With r²SCANh+SOC, we obtain for TiSnSe4 (No. 164) a calculated widest band gap in the vicinity of the Fermi level of 0.467 eV and a calculated E_gap (HOMO-LUMO) of 0.467 eV. With HSE, we obtain for a tungsten-for-silver substitution (W_Ag) in 3R-silver indium oxide (1 in every 7 substituted) a calculated widest band gap in the vicinity of the Fermi level of 0.579 eV, a calculated E_gap (HOMO-LUMO) of 0.231 eV, a total spin moment per cell of 1 Bohr magnetons and a largest atomic spin magnetic moment of 0.756 Bohr magnetons. In experiments on undoped AgInO2 (3-layer polytype, R-3m), the band gap is 2.05 eV (powder, diffuse reflectance). Calculations on stannite copper cadmium germanium selenide (No. 121) with PBE0-1/3 yield a calculated widest band gap in the vicinity of the Fermi level of 2.264 eV and a calculated E_gap (HOMO-LUMO) of 2.264 eV. Experiment gives it a band gap of 1.29 eV (α, stannite type). Calculations on neutral oxygen in an interstitial position (O_i) in NaCuS (No. 194) (supercell of 24 atoms) with AM05 yield a calculated widest band gap in the vicinity of the Fermi level of 0.349 eV and a calculated E_gap (HOMO-LUMO) of 0.349 eV. Calculations on AlPS4 (aluminium thiophosphate) (No. 12) with vdW-DF2 yield a calculated widest band gap in the vicinity of the Fermi level of 2.005 eV and a calculated E_gap (HOMO-LUMO) of 2.005 eV. Calculations on C substituting for O (next to 3 Al) in MgAl2O4 (Cmcm) (6.25% C) with HSE yield a calculated widest band gap in the vicinity of the Fermi level of 2.184 eV, a calculated E_gap (HOMO-LUMO) of 1.833 eV and a total spin moment per cell of 2 Bohr magnetons. Calculations on Ra2IrNiO6 (Fm-3m) with mBEEF yield a calculated widest band gap in the vicinity of the Fermi level of 0.317 eV and a calculated E_gap (HOMO-LUMO) of 0.317 eV. With HSE, we obtain for Al substituting for Si (site 3 of 5) in Sn3Si5Ge8 (Pm) (1 in 10) a calculated widest band gap in the vicinity of the Fermi level of 0.445 eV and a calculated E_gap (HOMO-LUMO) of 0.000 eV. Calculations on a phosphorus-for-selenium substitution (P_Se) (site 4 of 4) in Ga3Se2S (No. 156) (1 in every 12 substituted) with HSE06+D3(BJ) (remark: doubtful: the cells may be in different spin or electronic states, so their differences needn't come from the stated change) yield a calculated widest band gap in the vicinity of the Fermi level of 1.045 eV. With HISS, we obtain for an atomically thin sheet of CuI (copper monoiodide) a calculated widest band gap in the vicinity of the Fermi level of 3.885 eV and a calculated E_gap (HOMO-LUMO) of 3.885 eV. With r²SCAN+rVV10, we obtain for Sn2BiSb3Te8 (No. 8) a calculated widest band gap in the vicinity of the Fermi level of 0.448 eV and a calculated E_gap (HOMO-LUMO) of 0.448 eV. Calculations on a niobium-for-vanadium substitution (Nb_V) in t-lanthanum orthovanadate (1 in every 6 substituted) with HSE yield a calculated widest band gap in the vicinity of the Fermi level of 4.790 eV and a calculated E_gap (HOMO-LUMO) of 4.790 eV. Experiment gives undoped LaVO4 (monoclinic monazite, P21/c) a band gap of 3.4 eV (powder, 300 K, diffuse reflectance). With SOGGA, we obtain for KAgSe (No. 129) a calculated widest band gap in the vicinity of the Fermi level of 0.372 eV and a calculated E_gap (HOMO-LUMO) of 0.372 eV. Calculations on a sodium-for-potassium substitution (Na_K) in KCuC2 (No. 131) (1 in every 8 substituted) with HSE yield a calculated widest band gap in the vicinity of the Fermi level of 3.107 eV and a calculated E_gap (HOMO-LUMO) of 3.107 eV. Calculations on a manganese-for-vanadium substitution (Mn_V) in indium orthovanadate-V (1 in every 4 substituted) with r²SCAN yield a calculated widest band gap in the vicinity of the Fermi level of 1.501 eV and a calculated E_gap (HOMO-LUMO) of 0.148 eV. Calculations on a nitrogen-for-oxygen substitution (N_O) (site 7 of 7) in CaMnP2O7 (calcium manganese diphosphate) (No. 2) (1 in every 28 substituted) with GGA-PBEsol yield a calculated widest band gap in the vicinity of the Fermi level of 0.768 eV and a calculated E_gap (HOMO-LUMO) of 0.593 eV. Calculations on a magnesium-for-lithium substitution (Mg_Li) in ordered K2.5Li0.5Sb (No. 166) (1 in every 4 substituted) with LDA yield a calculated widest band gap in the vicinity of the Fermi level of 0.288 eV and a calculated E_gap (HOMO-LUMO) of 0.000 eV. Calculations on a neutral native scandium interstitial (Sc_i) in MgSc2MoO6 (No. 146) (supercell of 40 atoms) with HSE yield a calculated widest band gap in the vicinity of the Fermi level of 1.707 eV, a calculated E_gap (HOMO-LUMO) of 0.585 eV, a total spin moment per cell of 9 Bohr magnetons and a largest atomic spin magnetic moment of 1.821 Bohr magnetons. Calculations on a neutral native oxygen interstitial (O_i) in CsAgO (No. 139) (supercell of 36 atoms) with DD-PBE0 (remark: doubtful) yield a calculated widest band gap in the vicinity of the Fermi level of 2.339 eV. With GGA-PBEsol, we obtain for ordered In0.375Ga0.625P (No. 38) a calculated widest band gap in the vicinity of the Fermi level of 1.076 eV and a calculated E_gap (HOMO-LUMO) of 1.076 eV. Calculations on a tungsten-for-silicon substitution (W_Si) in wurtzite-stannite MgCu2SiSe4 (dopant: W, 25%) with LDA (remark: doubtful) yield a calculated widest band gap in the vicinity of the Fermi level of 0.514 eV. With B3PW91, we obtain for ThPdPb (F-43m) a calculated widest band gap in the vicinity of the Fermi level of 0.903 eV and a calculated E_gap (HOMO-LUMO) of 0.903 eV. With r²SCAN+D3(BJ), we obtain for BeCu2SiSe4 (No. 121) a calculated widest band gap in the vicinity of the Fermi level of 0.997 eV and a calculated E_gap (HOMO-LUMO) of 0.997 eV. Calculations on NiAsO2 (No. 1) with r²SCAN+rVV10 (remark: not the ground state) yield a calculated widest band gap in the vicinity of the Fermi level of 0.609 eV and a calculated E_gap (HOMO-LUMO) of 0.609 eV.